compound	symmetry	case	experiment	theory	remark	result
HfZrSi$_2$	#26	-	-	PBE	-	lattice constant a 3.796 Å; lattice parameter b 5.284 Å; c 6.958 Å; calculated density 7.754 g cm⁻³; average nearest-neighbour interatomic distance 2.600 Å
Ti$_2$SnGeO$_8$	#35	-	-	LDA	-	electron effective mass m* 1.35 m0
SrCaRu$_2$O$_6$	#121	(001) in-plane biaxial strain of +0.5%	-	PBE	-	density of electronic states g(E) within roughly 0.2 eV on either side of the Fermi level 0.475 states/eV per atom; spin polarization around the Fermi energy -44.04 %; maximum site-projected spin moment 1.331 μB; strain energy 0.490 meV per atom; average of the two in-plane principal stresses (tension taken as positive) 1.369 GPa
LiInO2	P4/nmm	+1.5% biaxial strain in the (001) plane	LiInO2 (I41/amd): optical gap 4.0 eV (from a Tauc plot, at an unstated temperature, by diffuse reflectance, on a powder)	PBE+D3(BJ)	doubtful	computed bandgap energy 1.28 eV
LiAuO	#70	-2.25% uniaxial deformation along [100], cell otherwise fixed	-	optB88-vdW	doubtful: it relaxed to a cell whose proportions differ from the given one's by over 8%	computed E$_g$ (direct) 0.582 eV
Lu$_2$NiGa$_8$	#123	-	-	PBE	-	maximum site-projected spin moment 0.000 μB
YScInN$_3$	#156	-	-	SevenNet-l3i5 (machine-learned potential)	-	bulk modulus 180 GPa
BeGeN$_2$	#187	-	-	MACE-MPA-0 (machine-learned potential)	doubtful: it includes the strain energy of another functional's geometry	E$_f$ 0.30 eV atom⁻¹
Pb$_3$SSe$_2$	#12	(001) in-plane biaxial strain of +1.2%	-	PBEsol	doubtful: it relaxed to a cell whose proportions differ from the given one's by over 8%	volume per atom 27.8 Å³ per atom
WMo$_2$CrN$_4$	#156	(0001) in-plane biaxial strain of -0.5%	-	MACE-MPA-0 (machine-learned potential)	-	strain energy 1.129 meV per atom; average of the two in-plane principal stresses (tension taken as positive) -3.782 GPa
YSc$_4$GaN$_6$	#99	uniaxially strained by +2% along [001]	-	PBEsol	-	lattice constant a 3.174 Å; c 13.95 Å; calculated density 4.992 g cm⁻³; average nearest-neighbour interatomic distance 2.158 Å; smallest first-neighbour distance of nitrogen 2.022 Å; d$_{max}$ from N to its first coordination shell 2.589 Å
LaScGa2O6	P4/mmm	-	-	PBE	doubtful	harmonic mean of the directional hole effective masses 1.457 m0